DFT results

Fe2Co2PtNi (P4/mmm), (110) surface, 6.1 Å film by DFT (PBEsol) -> magnetic moment per atom 1.79 μ_B/atom
Co1 Fe2 Ni1 (Pmmm) by DFT (PBEsol) -> magnetic moment per atom 1.76 μ_B/atom
Co1 Cu2 (Fm-3m) by DFT (PBEsol) -> magnetic moment per atom 0.58 μ_B/atom
Cr5 S3 Te5 (Cm) by DFT (PBEsol) -> magnetic moment per atom 1.08 μ_B/atom
Cr1 Mo1 N6 W4 (P1) by DFT (r2SCAN) -> magnetic moment per atom 0.23 μ_B/atom
Br1 Cr1 S1 (Pmmn) by hybrid DFT (HSE06) -> magnetic moment per atom 1.00 μ_B/atom [lab value: saturation moment per atom = 0.9167 μB (orthorhombic layered van der Waals, single crystal, in a saturating field, magnetization)]
O2 Ti1, slab model of the (001) surface, thickness ≈ 9 Å, Se substituted for the outermost O by DFT (PBE) -> magnetic moment per atom 0.07 μ_B/atom
Al5 Co1 Ni4 (Cmmm) by DFT (LDA) -> magnetic moment per atom 0.00 μ_B/atom